compound, symmetry, system, functional, remark, result, measured
titanium niobium vanadium oxide Ti2NbVO8, Immm, ε_biax = -0.8% in the (010) plane, PET-OMat-S (machine-learned potential), -, total energy per atom referenced to zero strain 2.331 meV per atom; mean in-plane normal stress in the tension-positive convention -4.307 GPa, -
lithium tantalum niobium oxide Li2TaNbO6, R-3, ε_biax = -3% in the (0001) plane, HSE06@PBE, -, theoretical band gap Eg 4.85 eV, -
Al4Sb3As, P3m1, -, DFT (PBE), doubtful: the gap is so narrow that the bands may be inverted, electron band mass 0.09 m₀, -
tin(IV) selenide, -, "freestanding sheet, both in-plane lattice constants changed by +6%", DFT (PBE), -, electron band mass 0.39 m₀, -
HfTiTaN3, P-3m1, -, PET-OMAD-S (machine-learned potential), -, formation energy -1.66 eV atom⁻¹, -
hafnium(IV) telluride, P-3m1, -, DFT (PBEsol), -, V/N 28.6 Å^3/atom, -
zinc lead phosphide Zn2PbP2, P-4m2, -, PET-MAD-S 1.6 (machine-learned potential), -, formation energy 0.06 eV atom⁻¹, -
RuCo, Cm, -3% uniaxial strain along [001], DFT (PBEsol), -, largest Co–ligand distance in the first coordination shell 2.580 angstrom; average lateral strain 0.758 %, -
cadmium mercury zinc sulfide CdHgZnS3, P3m1, -, PET-MAD-S 1.6 (machine-learned potential), -, lowest q = 0 optical phonon frequency ν_opt (minus sign if imaginary) 25.81 cm^-1, -
hexagonal yttrium(III) oxide, P-3m1, ε_biax = +2% in the (10-10) plane, CHGNet 0.3.0 (machine-learned potential), -, V/N 14.1 Å^3/atom, "unstrained Y2O3 (Ia-3): volume = 14.90 Å³/atom (295 K, diffraction)"
HfSiC2, P3m1, -, PET-OMat-S (machine-learned potential), without LO-TO splitting, top zone-centre optical mode 774 cm^-1, -
HfZr2TiO8, C222, -, MACE-MPA-0 (machine-learned potential), -, V/N 14.0 Å^3/atom, -
gallium aluminum arsenide Ga3Al4As7, R3m, "ordered, space group R3m, 43% unlike pairs", PBE+D3(BJ), doubtful: it includes the strain energy of another functional's geometry, formation energy -0.35 eV atom⁻¹, -
AuGaC2O6, R-3, -, DFT (PBE), -, theoretical min. direct gap 1.470 eV, -
trimolybdenum phosphide, I-42m, ε_biax = -2.4% in the (001) plane, r2SCAN meta-GGA, -, V/N 14.1 Å^3/atom, "unstrained Mo3P (I-42m): volume = 14.46 Å³/atom (173 K, diffraction)"
MgZnSi2N4, P21, -, DFT (PBEsol), -, shortest Mg–neighbor distance in the first coordination shell 2.055 angstrom; largest Mg–ligand distance in the first coordination shell 2.111 angstrom, -
3C-SiC, F-43m, -, RPBE, -, V/N 10.6 Å^3/atom, volume = 10.35 Å³/atom (diffraction)
cobalt nickel silicide CoNi3Si8, Pmmm, -, r2SCAN meta-GGA, -, electronic density of states near the Fermi level (within about 0.4 eV) 0.157 states/eV per atom, -
hafnium zirconium titanium selenide HfZr2TiSe8, P-4m2, -, SevenNet-0 (machine-learned potential), -, V/N 23.2 Å^3/atom, -
Ga2TeSe, -, "freestanding sheet, uniaxial strain εxx = +2%, x ∥ shortest lattice vector", DFT (PBEsol), -, lowest q = 0 optical phonon frequency ν_opt (minus sign if imaginary) 47.44 cm^-1, -
Mn-Fe-Co-Ni compound MnFeCo2Ni4, P-4m2, constrained to the MnFeNi4Pt2 lattice, r2SCAN meta-GGA, -, magnetic moment 1.71 μ_B/atom, -
MgZnSSe, P3m1, -, DFT (PBEsol), -, lowest q = 0 optical phonon frequency ν_opt (minus sign if imaginary) 68.46 cm^-1; average high-frequency dielectric constant 5.525; zero-frequency electronic refractive index (directional average) 2.350, -
GeSi5, P3m1, at 3 GPa, DFT (PBE), -, volume strain εV -3.254 %, -
YNiPb3, Cmmm, -, PET-OMat-S (machine-learned potential), -, V/N 26.6 Å^3/atom, -